Crystal  Symmetry  Method  V/N [Å^3/atom]  experiment
B4 Ba5 O14 Te1  P4/mnc  r2SCAN  14  -
In1 Nb1 O12 P2 S1  Cc  r2SCAN  15  -
Na4ReO5  P-1  r2SCAN  12  -
Co1 Ga2 Ir2 Mn1 V2  P-4m2  r2SCAN  13  -
Cs1 Ni1 S3 U1  Cmcm  r2SCAN+rVV10  25  -
C12H13ClN2O4  P21  r2SCAN+rVV10  10  -
Mg1 Mo1 Ni1 O9 P2  Pnma  r2SCAN+U  12  -
Cu6AuGa  P-6m2  r2SCAN  13  -
Pt7 Sb4 Sm3  C2/m  r2SCAN  21  volume 20.12 Å³/atom (diffraction)
C9H12O3S  P21  r2SCAN+rVV10  9  -
Am1 Br6 Li3  C2  r2SCAN+rVV10  26  -
Co3 Rh1 Sb4  P2/m  r2SCAN  17  -
C18H16N2O  P-1  r2SCAN+rVV10  9  -
Co5 Cu1 S8  F-43m  r2SCAN  15  -
C1 N1 Sb2 Zr4  P-3m1  r2SCAN  18  -
Ag1 Ga6 Mg5  Immm  r2SCAN  18  -
ZrNb3Mn8  Cm  r2SCAN  15  -
Al1 Ga2 Pd6  P42/mnm  r2SCAN  14  -
PmRhTeO6  P-31c  r2SCAN  13  -
Br2 Ge1 Sm1 Y1  P3m1  r2SCAN+rVV10  30  -
barium germanate  C2/c  r2SCAN  17  -
Am2 Cr1 O6 Ta1  C2/m  r2SCAN+U  12  -
Fe8 Hf3 Ir1  R3m  r2SCAN  14  -
C2 Mo2 Ti1  C2/c  r2SCAN  12  -